{"compound": "Fr2PuO3", "space_group": "Cmc21", "method": "r2SCAN+rVV10", "volume [Å3/atom]": 24.3}
{"compound": "Tl2CuHgCl6", "space_group": "C2/m", "method": "r2SCAN+U+rVV10", "volume [Å3/atom]": 26.4}
{"compound": "BaSrOSe", "space_group": "Pca21", "method": "r2SCAN+rVV10", "volume [Å3/atom]": 29.8}
{"compound": "SrMgBi2", "space_group": "P4/nmm", "method": "r2SCAN+rVV10", "volume [Å3/atom]": 31.6}
{"compound": "Li2Pb2CuB4O10", "space_group": "C2/c", "method": "r2SCAN+U", "volume [Å3/atom]": 12.1}
{"compound": "CaPtIn", "space_group": "Pnma", "method": "r2SCAN", "volume [Å3/atom]": 22.4, "experiment": "volume 22.16 Å³/atom (diffraction)"}
{"compound": "Sr2Pt4BiAs3", "space_group": "P-4m2", "method": "r2SCAN", "volume [Å3/atom]": 21.4}
{"compound": "C14H18Co2N2O14", "space_group": "P-1", "method": "r2SCAN+U+rVV10", "volume [Å3/atom]": 9.1}
{"compound": "BaNdSn2S6", "space_group": "Pmc21", "method": "r2SCAN", "volume [Å3/atom]": 24.4, "experiment": "volume 23.46 Å³/atom (153 K, diffraction)"}
{"compound": "NaLiFeCl4", "space_group": "Imma", "method": "r2SCAN+U", "volume [Å3/atom]": 22.1}
{"compound": "CaCr2As2", "space_group": "I4/mmm", "method": "r2SCAN", "volume [Å3/atom]": 19.4}
{"compound": "LaMn3Ge2", "space_group": "P63/mmc", "method": "r2SCAN", "volume [Å3/atom]": 19.2}